Computed values

Within derived from the RPA on the spins' coupling (on r²SCAN+U's orbitals), F4 Mn1 Rb1 (space group P2_1/c) is found to have a ΔE_RPA = E(FM) − E(lowest antiparallel order) of 0.3 meV per magnetic atom.
Al1 Ba1 H5 (space group Pna2_1) was studied in DFT-r2SCAN, where its ΔE for H2 release equals 0.57 eV per molecule and its weight fraction released as H2 in the first step equals 0.89 %.
Within DFT-HSE06, Bi1 Ca2 F1 (space group P2_1/c) is found to have a computed smallest direct gap of 1.57 eV and a computed E_g^SOC of 1.14 eV.
The (110) facet of Al16 Pd7 Zr6 (space group Fm-3m) was studied in DFT-r2SCAN, where its surface energy σ equals 1.74 J m⁻².
Within r²SCAN+rVV10, 2H-NbS2 (space group P63/mmc) is found to have a computed smallest direct gap of 0.28 eV.
Within DFT-r2SCAN, the (11-2) facet of Ni4 Pt5 (space group C2/m) is found to have a surface energy σ of 1.84 J m⁻².
La1 Mg1 O6 Ru1 Sr1 (space group Pc) was studied in DFT-HSE06, where its computed smallest direct gap equals 2.74 eV.
In the lab, B1 Rb3 S3 (P21/c) shows a volume of 29.69 Å³/atom (diffraction). Within DFT-r2SCAN, B1 Rb3 S3 (space group P2_1/c) is found to have a mean atomic volume of 30.2 Å³ per atom.